First-principles data

LDA (VWN) predicts that Nb<sub>2</sub>Sn<sub>2</sub>S<sub>7</sub>Se in No. 156 has a calculated bandgap energy of 0.00 eV.

LC-ωPBE+SOC gives Sr<sub>2</sub>AuP in No. 160 a bulk modulus B<sub>0</sub> of 31 GPa.

r2SCAN+SOC gives A15 V<sub>3</sub>Sn in No. 223 ([111] axis strained uniaxially by -2.4%) a volume per atom of 15.0 A^3/atom. In the lab, unstrained V3Sn (Pm-3n) shows a volume of 15.23 Å³/atom (diffraction).

DFT-PBEsol gives MnCoGe in No. 107 a min. optical phonon freq. at Γ (imag. as negative) of 195.3 cm-1.

SevenNet-l3i5 (machine-learned potential) predicts that CrRuP in No. 62 ((001) biaxial strain, ε = +2.4%) has a strain energy of 8.464 meV per atom and a direction-averaged in-plane stress σ<sub>ip</sub> (positive for tension) of 4.295 GPa.

AM05 predicts that LiGaC<sub>4</sub>N<sub>4</sub> in No. 215 (remark: doubtful) has an electron effective mass of 2.60 m_0.

DFT-HSE06 gives BeZn<sub>4</sub>Se<sub>5</sub> in No. 82 a volume per atom of 21.7 A^3/atom.

DFT-PBEsol gives ZrHfGaC in No. 156 (lattice fixed to that of ZrNbGaC) a DOS within ~0.4 eV of E<sub>F</sub> of 0.390 states/eV per atom.

DFT-PBEsol gives V<sub>3</sub>Pt<sub>5</sub> in No. 123 a ΔH<sub>f</sub> of -0.56 eV per atom.

DFT-PBEsol predicts that La<sub>4</sub>Al<sub>3</sub>Cd in No. 12 has a bulk modulus B<sub>0</sub> of 56 GPa.

DFT-r2SCAN predicts that Mg<sub>2</sub>Cd<sub>3</sub>ZnO<sub>6</sub> in No. 10 ([010] axis strained uniaxially by -1%) has a distance from oxygen to the furthest atom in its first coordination sphere of 2.544 Å and a mean transverse normal strain of 0.311 %.

TM predicts that Ti4Ru6Bi2SbAs in Cm (-3% biaxial strain in the (001) plane) has a calculated bandgap energy of 0.19 eV.

DFT-r2SCAN predicts that Na2LuScTe4 in P2/m has a bulk modulus B<sub>0</sub> of 35 GPa.

PBEsol+DMFT gives Hf<sub>2</sub>TiN in No. 65 a calculated bandgap energy of 0.00 eV.

DFT-PBEsol gives HfTi<sub>2</sub>Cr<sub>2</sub>N<sub>5</sub> in No. 160 ((0001) biaxial strain, ε = +1.6%) a volume per atom of 9.6 A^3/atom.

DFT-r2SCAN predicts that Fe<sub>9</sub>Co<sub>2</sub>Ni in No. 123 has a bulk modulus B<sub>0</sub> of 187 GPa.

DFT-PBEsol predicts that inverse Heusler Fe<sub>2</sub>CoGe ([001] axis strained uniaxially by +1%) has a D<sub>calc</sub> of 9.028 g/cc, an average nearest-neighbour interatomic distance of 2.440 Å, a shortest Co nearest-neighbour distance of 2.440 Å, a distance from cobalt to the furthest atom in its first coordination sphere of 2.440 Å and a mean transverse normal strain of -0.410 %.

DFT-HSE06 predicts that PtAuAs<sub>2</sub> in No. 164 has a volume per atom of 19.1 A^3/atom.

DFT-r2SCAN predicts that Ga6AlN3As4 in Imm2 (remark: doubtful: the gap is so narrow that the bands may be crossed or inverted) has a calculated bandgap energy of 0.02 eV.

SevenNet-0 (machine-learned potential) gives RbKMg2BiSb in Aem2 an aggregate shear-wave velocity V<sub>S</sub> of 1.539 km s⁻¹ and a Debye temperature Θ<sub>D</sub> from the average sound velocity of 154.9 K.

DFT-PBEsol gives Zr<sub>2</sub>MnS<sub>4</sub> in No. 227 (magnetic ordering: ferromagnetic) a magnetization M of 0.59 Bohr magnetons per atom.

DFT-PBEsol gives cubic Laves phase ZrMn<sub>2</sub> a DOS within ~0.2 eV of E<sub>F</sub> of 1.094 states/eV per atom and a spin polarization near E<sub>F</sub> of 36.40 %.

MACE-MPA-0 (machine-learned potential) gives Ba<sub>2</sub>BiAsO<sub>6</sub> in No. 148 (lattice fixed to that of Ba<sub>2</sub>BiSbO<sub>6</sub>) a single-crystal elastic constant C44 of 42.89 GPa, a VRH Poisson's ratio of 0.274, a v<sub>L</sub> (polycrystal) of 4.493 km s⁻¹, an aggregate shear-wave velocity V<sub>S</sub> of 2.509 km s⁻¹ and a Debye temperature Θ<sub>D</sub> from the average sound velocity of 327.9 K.

DFT-r2SCAN predicts that NpCo<sub>2</sub> in No. 227 ((001) biaxial strain, ε = +0.75%) has a magnetization M of 0.69 Bohr magnetons per atom.